Within r2SCAN, tetragonal Ga$_2$MgSiO$_6$ [I4/m, No. 87] (remark: without LO-TO splitting) is found to have a highest zone-center phonon frequency of 1237 cm-1.

Within PET-MAD-S 1.6 (machine-learned potential), InGaAl2Sb4 [P3m1] is found to have a lowest optical phonon at the zone centre (negative if imaginary) of 34.83 cm⁻¹, a mean lattice thermal conductivity at 300 K of 14.99 W/(m K), a lattice thermal conductivity across the c axis at 300 K of 17.73 W/(m K), a lattice thermal conductivity along the c axis at 300 K of 9.518 W/(m K) and a mean lattice thermal conductivity at 300 K with a single isotope of each element of 15.21 W/(m K).

Within PBEsol, K2TeS3 [Cc] is found to have a density of 2.779 g/cm³, a mean distance to the nearest neighbour of 2.630 Å, a lattice constant a of 7.487 Å, a lattice constant b of 13.07 Å, a lattice constant c of 7.719 Å and a β of the conventional cell of 107.2 °.

Within PBEsol, hexagonal VRbCl$_3$ [P6$_3$/mmc, No. 194] (on the lattice of CsVCl3) is found to have a density of states within about 0.2 eV of the Fermi level of 0.110 states/eV per atom, a spin polarisation near the Fermi level of -5.99 % and a largest spin moment on one atom of 2.014 μB. When unstrained VRbCl3 (P63/mmc) is measured, the ordered moment is 2.31 μB (for V, neutron diffraction).

Within HSE06, monoclinic Al$_4$AgMg [C2/m, No. 12] (remark: without LO-TO splitting) is found to have a highest zone-center phonon frequency of 316 cm-1.

Within PET-OMAD-S (machine-learned potential), monoclinic ordered Zn$_{0.75}$Hg$_{0.25}$S$_{0.25}$Se$_{0.25}$Te$_{0.5}$ [Cm, No. 8] is found to have a volume of 26 Å³/atom.

Within HSEsol, trigonal AlRaO$_6$I [P312, No. 149] is found to have a calculated band gap of 4.5 eV.

hexagonal VLiO$_2$ [P6$_3$/mmc, No. 194] was studied in PET-OMAD-S (machine-learned potential), where its mean lattice thermal conductivity at 300 K equals 35.50 W/(m K), its lattice thermal conductivity across the c axis at 300 K equals 49.92 W/(m K), its lattice thermal conductivity along the c axis at 300 K equals 6.663 W/(m K) and its mean lattice thermal conductivity at 300 K with a single isotope of each element equals 36.35 W/(m K).

rhombohedral In$_2$B$_2$P$_3$Sb [R3m, No. 160] was studied in SCAN (remark: doubtful: it includes the strain energy of another functional's geometry), where its formation energy equals 0.1 eV/atom.

cubic RhRuFeGe [F-43m, No. 216] was studied in HSE12, where its volume equals 13 Å³/atom.

rhombohedral ScLaSe$_2$ [R-3m, No. 166] (on the lattice of YScSe2) was studied in MS-B86bl, where its density of states within about 0.2 eV of the Fermi level equals 0.533 states/eV per atom and its mean Fermi velocity equals 6.181 10⁵ m/s.

orthorhombic Ti$_5$AgPt$_4$ [Pmmm, No. 47] was studied in BLYP (remark: doubtful: it includes the strain energy of another functional's geometry), where its formation energy equals -0.7 eV/atom.